DFT results

We ran DFT-HSE06 on Ag substituting for Zn in Ca3Pt7Zn2 (C2/m) (1 in 6) and found that its DOS near E_F (about ±0.4 eV) is 0.393 states/eV per atom.

When substitutional Zn on the Pd site (12-fold site) in Pd8AuSn6 (R-3) (sublattice concentration 1/16) is calculated with DFT-HSE06, the DOS near E_F (about ±0.4 eV) is 0.280 states/eV per atom.

We ran DFT-PBEsol on a neutral Ba-site vacancy (14-fold site) in Ba3In5 (P6_3/mmc) (32-atom host supercell) and found that its DOS near E_F (about ±0.4 eV) is 0.578 states/eV per atom.

When neutral interstitial O in SrCuTeO6 (P312) (27-atom host supercell) is calculated with r2SCAN+D3(BJ), the DOS near E_F (about ±0.4 eV) is 0.191 states/eV per atom, the spin polarization near the Fermi level is 54.78 %, the total magnetization of the cell is 2.995 μB and the maximum local spin moment is 1.001 μB.

We ran DFT-PBEsol on substitutional Ge on the Sb site (site 1 of 2) in MnCoSb (Fm-3m) (sublattice concentration 1/8) and found that its DOS near E_F (about ±0.4 eV) is 0.435 states/eV per atom, its spin polarization near the Fermi level is 24.64 %, its total magnetization of the cell is 29.03 μB and its maximum local spin moment is 3.462 μB.

When L10 NiPt (P4/mmm) is calculated with HISS, the DOS near E_F (about ±0.4 eV) is 0.295 states/eV per atom, the spin polarization near the Fermi level is -35.55 % and the maximum local spin moment is 1.348 μB. In experiments on Ni0.5Pt0.5 (alloy, Fm-3m), the ordered moment is 0.28 μB (for Ni, magnetic diffuse neutron scattering).

When a neutral Ir-site vacancy (site 2 of 3) in La2TiIr4Ge3 (P-4m2) (30-atom host supercell) is calculated with r2SCAN+D3(BJ), the DOS near E_F (about ±0.4 eV) is 0.674 states/eV per atom.

We ran BEEF-vdW on a neutral Ni-on-Al antisite defect (site 3 of 3) in Y2NiAl8 (P4/mmm) (33-atom host supercell) and found that its DOS near E_F (about ±0.4 eV) is 0.328 states/eV per atom.

When a neutral O interstitial in Sr2MgAu4Ge3 (P-4m2) (30-atom cell) is calculated with DFT-r2SCAN, the DOS near E_F (about ±0.4 eV) is 0.354 states/eV per atom.

We ran optB88-vdW on a neutral Ir-site vacancy in SrMgIrGe2 (I-4m2) (25-atom host supercell) and found that its DOS near E_F (about ±0.4 eV) is 0.523 states/eV per atom.

When ZrNiSi2 (Cmcm) is calculated with SOGGA, the DOS near E_F (about ±0.4 eV) is 0.249 states/eV per atom.

When substitutional Sn on the Al site (next to 8 Al, 2 Cu and 2 Ti) in TiAgCuAl9 (P4mm) (sublattice concentration 1/36) is calculated with HSE12s, the DOS near E_F (about ±0.4 eV) is 0.314 states/eV per atom.